Calculated properties

| compound | space group | case | method | remark | result | lab value |
|---|---|---|---|---|---|---|
| alpha-Mg$_{3}$N$_{2}$ | - | $\mathrm{Li_{Mg}}$ | r2SCAN, against HSE06's band edges | - | depth ΔE of the deepest defect level from the closer of E$_{c}$ and E$_{v}$ 0.85 eV; defect acceptor level above the valence band edge 0.85 eV; classical energy barrier to non-radiative capture at the defect 1.23 eV; E$_{peak}$ of the acceptor emission 1.47 eV | - |
| monoclinic Al$_{2}$TeSe$_{2}$ | Cc | (010)-oriented surface | r2SCAN+rVV10 | - | ionization potential (IP) 5.8 eV | - |
| tetragonal Ag$_{2}$MgSiSe$_{4}$ | I-42m | - | HSEsol | - | E$_{form}$ -0.6 eV atom⁻¹ | - |
| monoclinic HgGaO$_{2}$ | C2/m | - | r2SCAN meta-GGA | - | average volume per atom 14 Å3/atom | - |
| Ca5Ag12CdTe12 | P-1 | - | HSEsol | - | calculated E$_{g}$^SOC 0.65 eV; mass per unit volume 6.59 g/cm³; formation energy ΔE$_{cp}$ relative to the most competing phases 16 meV/atom | - |
| cubic LiYF$_{4}$ | I-43d | - | r2SCAN meta-GGA | - | average volume per atom 13 Å3/atom | LiYF4 (I41/a): volume = 11.93 Å³/atom (diffraction) |
| tetragonal TiAuGa$_{2}$ | P4/mmm | - | r2SCAN meta-GGA | - | bulk elastic modulus 131 GPa | - |
| cubic Sc$_{6}$Hf$_{2}$N$_{7}$ | P4$_{3}$32 | - | r2SCAN meta-GGA | - | average volume per atom 12 Å3/atom | - |
| CsTa₂WTe₂S₄ | Amm2 | - | r2SCAN meta-GGA | - | G 20 GPa; Young's modulus 49 GPa | - |
| YRuSi2 | Cmcm | (041) surface | r2SCAN meta-GGA | - | surface formation energy 1.6 J m-2 | - |
| Sc2BiSb | R-3m | - | r2SCAN+rVV10 | - | net magnetic moment μ 0.0 μB per atom | - |
| tetragonal Mg$_{5}$Pt$_{6}$Hg | P4/mmm | - | r2SCAN meta-GGA | - | average volume per atom 16 Å3/atom | - |
| triclinic Y$_{8}$AuIn$_{7}$O$_{24}$ | P-1 | (1-10)-oriented surface | r2SCAN meta-GGA | - | surface formation energy 1.1 J m-2 | - |
| monoclinic Na$_{2}$MgHfTe$_{4}$ | P2/m | (10-1)-oriented surface | r2SCAN+rVV10 | may be polar | surface formation energy 0.5 J m-2 | - |
| orthorhombic CoTe$_{3}$ | Pnnm | - | r2SCAN meta-GGA | - | bulk elastic modulus 59 GPa | - |
| CaMgCo2Si2 | P4/nmm | - | r2SCAN+rVV10 | - | mass per unit volume 3.96 g/cm³; formation energy ΔE$_{cp}$ relative to the most competing phases 63 meV/atom; cohesive energy (E$_{coh}$) 4.34 eV atom⁻¹; total density of states (TDOS) at E$_{F}$ 0.38 per eV per atom | - |
| tetragonal Ru$_{2}$AlGe$_{2}$ | I4/mmm | - | r2SCAN meta-GGA | - | G 72 GPa; Young's modulus 191 GPa | - |
| cubic NiCd$_{4}$ | Im-3m | - | r2SCAN meta-GGA | - | net magnetic moment μ 0.0 μB per atom | - |
| rhombohedral La$_{7}$YGa$_{8}$O$_{24}$ | R32 | - | HSE06 hybrid DFT | - | average volume per atom 12 Å3/atom | - |
| orthorhombic Ti$_{4}$SiN$_{2}$ | Cmcm | (130)-oriented surface | r2SCAN meta-GGA | - | surface formation energy 1.7 J m-2 | - |
| trigonal TaMo$_{5}$HTe$_{6}$Se$_{2}$ | P3$_{1}$ | - | r2SCAN meta-GGA | - | net magnetic moment μ 0.0 μB per atom | - |
| tetragonal AgCu$_{2}$Se$_{2}$ | P-42$_{1}$m | (102)-oriented surface | r2SCAN meta-GGA | - | electron work function 5.4 eV | - |
| TlTi2TaS6 | P-31m | - | r2SCAN meta-GGA | - | net magnetic moment μ 0.0 μB per atom | - |
| trigonal Rb$_{2}$Mg$_{3}$Mo$_{6}$O$_{16}$ | P-3m1 | - | r2SCAN meta-GGA | - | G 48 GPa; Young's modulus 127 GPa | - |
| alpha-GeSe | Pnma | - | HSE06+D3 | - | calculated E$_{g}$^dir 1.41 eV; calculated E$_{g}$^SOC 1.35 eV; mass per unit volume 5.42 g/cm³; formation energy ΔE$_{cp}$ relative to the most competing phases -42 meV/atom | smallest direct gap = 1.21 eV (orthorhombic layered, 300 K, photoreflectance), band gap = 1.08 eV (powder, optical reflectance), density = 5.6 g/cm³ |
| Sc2Zr2Mn3Fe3Ru2 | P-6m2 | - | r2SCAN meta-GGA | - | mean E$_{vac}$ for a set of vacancies 2.59 eV | - |
| hexagonal Ti$_{6}$AlGe | P-6m2 | - | r2SCAN meta-GGA | - | bulk elastic modulus 128 GPa | - |
| monoclinic Zn$_{3}$Ga$_{4}$Ge$_{3}$N$_{10}$ | P2$_{1}$ | - | HSE06 hybrid DFT | - | calculated E$_{g}$^dir 3.04 eV; calculated E$_{g}$^SOC 3.04 eV; mass per unit volume 6.09 g/cm³; formation energy ΔE$_{cp}$ relative to the most competing phases 11 meV/atom | - |
| monoclinic Ca$_{2}$MnVO$_{6}$ | P2$_{1}$/c | - | r2SCAN meta-GGA | - | E$_{form}$ -2.8 eV atom⁻¹ | - |
| tetragonal Zr$_{2}$Cd$_{3}$ | I4/mmm | - | DFT (PBEsol) | - | average volume per atom 21 Å3/atom | - |
| rhombohedral CrB$_{6}$O$_{12}$ | R-3 | - | r2SCAN+rVV10 | - | net magnetic moment μ 0.0 μB per atom | - |
| Cu2NiSi | I-4m2 | (111) surface, no spin | r2SCAN meta-GGA | - | electron work function 4.7 eV | - |